Calculated properties

| compound | space group | system | method | remark | result | experiment |
|---|---|---|---|---|---|---|
| AlNaFr2Cl6 | Fm-3m | Pb_Na, site fraction 1/4 | HISS | - | calculated widest gap in the density of states around EF 5.440 eV; calculated highest occupied to lowest unoccupied eigenvalue gap 0.000 eV; total spin moment ms of the cell 1 Bohr magnetons; largest atomic spin magnetic moment 0.329 Bohr magnetons | - |
| Ga2Cu2Se3Te | C2 | Zn_Ga, site fraction 1/8 | HSE06 | - | calculated widest gap in the density of states around EF 1.304 eV; calculated highest occupied to lowest unoccupied eigenvalue gap 0.000 eV | - |
| Mg2SiO4 | Cmc21 | - | r2SCAN+rVV10 | - | calculated widest gap in the density of states around EF 5.749 eV; calculated highest occupied to lowest unoccupied eigenvalue gap 5.749 eV | Mg2SiO4 (forsterite, Pnma): band gap = 8.4 eV (single crystal) |
| Zn3Cd5S7Te | Cm | Va_Cd^× (site 2 of 3), simulation box of 32 atoms | HSE06 | - | calculated widest gap in the density of states around EF 1.506 eV; calculated highest occupied to lowest unoccupied eigenvalue gap 0.034 eV; total spin moment ms of the cell 1.999 Bohr magnetons; largest atomic spin magnetic moment 0.434 Bohr magnetons | - |
| ilmenite-type SnCaO3 | - | Pd_Ca, site fraction 1/6 | HISS | - | calculated widest gap in the density of states around EF 4.317 eV; calculated highest occupied to lowest unoccupied eigenvalue gap 4.317 eV; total spin moment ms of the cell 2 Bohr magnetons; largest atomic spin magnetic moment 1.507 Bohr magnetons | undoped SnCaO3 (R-3): band gap = 4.4 eV (powder, optical absorption) |
| NbAg3Se2Te2 | Cmm2 | Ag_Nb^×, simulation box of 32 atoms | HISS | doubtful: the moment doesn't fit the electron count, so bands are partly filled on this k-mesh | calculated widest gap in the density of states around EF 1.054 eV; calculated highest occupied to lowest unoccupied eigenvalue gap 0.000 eV; total spin moment ms of the cell 3.75 Bohr magnetons; largest atomic spin magnetic moment 0.496 Bohr magnetons | - |
| HgTi2Cl4 | C2/m | Br_Cl (site 2 of 2), doped with 25% bromine | HSEsol | - | calculated widest gap in the density of states around EF 0.721 eV; calculated highest occupied to lowest unoccupied eigenvalue gap 0.721 eV | - |
| MnZnSiO5 | P-1 | Re_Mn (site 1 of 2), site fraction 1/4 | HISS | not the ground state; doubtful | calculated widest gap in the density of states around EF 1.597 eV | - |
| V2Ca3O8 | C2/m | Zr_V, site fraction 1/8 | DD-RSH-CAM | doubtful | calculated widest gap in the density of states around EF 4.168 eV | undoped V2Ca3O8 (R3c): optical gap = 3.5 eV (fundamental absorption boundary, optical absorption) |
| ZnCd3STe3 | R3m | Cd_Zn^×, simulation box of 32 atoms | PBE0 | - | calculated widest gap in the density of states around EF 1.783 eV; calculated highest occupied to lowest unoccupied eigenvalue gap 1.783 eV | - |
| β-NiC2O4 | - | Va_Ni^×, simulation box of 28 atoms | LDA | not the ground state; doubtful | calculated widest gap in the density of states around EF 1.212 eV | - |
| beta-Y2Si2O7 | C2/m | Cu_Si, site fraction 1/6 | HSE06 | - | calculated widest gap in the density of states around EF 4.130 eV; calculated highest occupied to lowest unoccupied eigenvalue gap 1.996 eV; total spin moment ms of the cell 3 Bohr magnetons; largest atomic spin magnetic moment 1.177 Bohr magnetons | - |
| Li2K2SSe | P4mm | - | r²SCAN | - | calculated widest gap in the density of states around EF 3.435 eV; calculated highest occupied to lowest unoccupied eigenvalue gap 3.435 eV | - |
| TlBaO6I | P312 | - | MN15 | - | calculated widest gap in the density of states around EF 5.022 eV; calculated highest occupied to lowest unoccupied eigenvalue gap 5.022 eV | - |
| Ba3CaSe4 | Cmmm | I substituting for Se (next to 5 Ba and 1 Ca), 1 in 16 | LDA | - | calculated widest gap in the density of states around EF 1.792 eV; calculated highest occupied to lowest unoccupied eigenvalue gap 0.000 eV | - |
| CaNa2GeCl6 | R3 | - | HSE06 | - | calculated widest gap in the density of states around EF 5.048 eV; calculated highest occupied to lowest unoccupied eigenvalue gap 5.048 eV | - |